First-principles data

1. SiC [F-43m]: DFT (PBEsol) length of lattice vector a 4.359 Å; vs lab value: a = 4.36 Å (3C, 300 K)
2. zincblende Al0.75Sc0.25N with 4.17% of the cations replaced by Be and 4.17% of the anions by O, zero stress, one Al34Sc12Be2N46O2 special quasirandom structure (SQS): DFT (r2SCAN) (remark: not checked against measurements) unit-cell dimension a 4.484 Å
3. Pca2₁ Hf0.5Zr0.5O2 with 6.25% Y on cation sites, compensated by vacancies on 1.56% of O sites, zero stress, one Hf15Zr15Y2O63 special quasirandom structure (SQS): DFT (LDA) unit-cell dimension a 5.207 Å, unit-cell parameter b 5.012 Å, c-axis length 5.042 Å
4. Al/F co-substituted rutile TiO2 (1 Ti-site Al and 1 O-site F per 8 f.u.), film orientation: (001), biaxial strain: -2%, space group: Cm, configuration: lowest in energy found, axes: ideal rutile cell with a ≤ b: DFT (LDA) (remark: not checked against measurements) length of lattice vector a 4.446 Å, b lattice parameter 4.446 Å, cell length c 2.957 Å, unit-cell volume per formula unit (V/Z) 29.22 Å^3, maximum deviation from 90° of the angles between lattice vectors 0.8 deg
5. perovskite SrTiO3 with 1 Si for Ti in 8 formula units, stress-free, space group R-3, pseudocubic axes a ≤ b ≤ c: r2SCAN+rVV10 (remark: not checked against measurements) length of lattice vector a 3.867 Å, b lattice parameter 3.867 Å, cell length c 3.867 Å, unit-cell volume per formula unit (V/Z) 57.81 Å^3, average bond angle at anions shared by neighboring octahedra 175.6 deg
6. wurtzite AlN with Zn on 16.7% of the cation sites and Si on 16.7% of the cation sites, (0001) film at -2% biaxial strain, one quasi-random Al32Zn8Si8N48 cell: DFT (r2SCAN) (remark: not checked against measurements) unit-cell dimension a 3.040 Å, c-axis length 5.058 Å
7. zincblende Al0.67Sc0.33N with 2.08% In cation substitution, zero stress, one Al31Sc16InN48 special quasirandom structure (SQS): r2SCAN+rVV10 (remark: not checked against measurements) unit-cell dimension a 4.543 Å
8. zinc blende Al0.67Sc0.33N with Ti on 12.5% of the cation sites and compensating vacancies on 4.17% of the cation sites, stress-free, one quasi-random Al24Sc16Ti6N48 cell: DFT (PBEsol) (remark: not checked against measurements) unit-cell dimension a 4.572 Å
9. perovskite cell of 8 SrTiO3 units with 6 of its strontium atoms replaced by calcium, one special quasirandom structure relaxed to zero stress, space group P42mc, pseudocubic a ≤ b ≤ c: r2SCAN+rVV10 (remark: not checked against measurements) length of lattice vector a 3.824 Å, b lattice parameter 3.824 Å, cell length c 3.876 Å, unit-cell volume per formula unit (V/Z) 56.67 Å^3
10. Pd2Ga [Pnma], axes b < a < c: DFT (r2SCAN) length of lattice vector a 5.541 Å, b-axis lattice constant 4.054 Å, unit cell dimension c 7.798 Å; vs lab value: a = 5.483, b = 4.056, c = 7.786 Å (295 K, diffraction, on the paper's own axes)
11. wurtzite GaN with B on 16.7% of the cation sites, (0001) film at -2% biaxial strain, one quasi-random Ga40B8N48 cell: DFT (LDA) (remark: not checked against measurements) unit-cell dimension a 2.988 Å, c-axis length 5.051 Å
12. rock salt Al0.67Sc0.33N with Y on 8.33% of the cation sites, stress-free, one quasi-random Al28Sc16Y4N48 cell: r2SCAN+rVV10 (remark: not checked against measurements) unit-cell dimension a 4.301 Å
13. polar orthorhombic (Pca21) ZrO2 with In on 6.25% of the cation sites and Ta on 6.25% of the cation sites, zero stress, one Zr28In2Ta2O64 special quasirandom structure (SQS): DFT (r2SCAN) (remark: not checked against measurements) unit-cell dimension a 5.286 Å, unit-cell parameter b 5.063 Å, c-axis length 5.095 Å
14. rock salt ZnO, at its own relaxed lattice constants: DFT (r2SCAN) unit-cell dimension a 4.267 Å
15. wurtzite AlN containing 8.33 at.% lanthanum relative to total cations, (0001) film, equibiaxial strain 0%, one SQS realization, cell contents Al44La4N48: DFT (LDA) (remark: not checked against measurements) unit-cell dimension a 3.162 Å, c-axis length 5.038 Å
16. anatase TiO2:Mg,Ta (1 Mg and 2 Ta at Ti sites, 8-formula-unit cell), configuration: lowest energy found, stress: zero, space group: Cm, axes: ideal anatase with a ≤ b: DFT (LDA) (remark: not checked against measurements) length of lattice vector a 3.775 Å, b lattice parameter 3.783 Å, cell length c 9.687 Å, unit-cell volume per formula unit (V/Z) 34.59 Å^3, maximum deviation from 90° of the angles between lattice vectors 0.1 deg